Simulation summary

Crystal & Space group & Case & Theory & Volume [Å3/atom] & lab value \\
\hline
YSiGe & P$\bar{6}$m2, #187 & P$\bar{6}$m2 atomic arrangement with 100% mixed pairs & DFT-r2SCAN & 20.4 & - \\
MgMnSi & P4/nmm, #129 & - & rVV10 & 15.6 & - \\
MnP-type IrSi & Pnma & +1% biaxial strain in the (001) plane & DFT-r2SCAN & 14.4 & unstrained IrSi (Pnma): volume 13.99 Å³/atom (diffraction) \\
Ag3Au3O4 & R-3m & +1.2% uniaxial strain along [0001] & MACE-MPA-0 (machine-learned potential) & 17.6 & - \\
LaScOS$_{2}$ & P4/nmm, #129 & - & DFT-PBEsol & 19.6 & - \\
MgHfPb2O6 & F-43m & - & MACE-MPA-0 (machine-learned potential) & 14.5 & - \\
trigonal Al6CoCu2Ir & No. 156 & - & DFT-r2SCAN & 14.6 & - \\
Mg$_{2}$AgAlTe$_{4}$ & I$\bar{4}$2m, #121 & biaxially strained by -1.5% in the (100) plane & DFT-HSE06 & 31.9 & - \\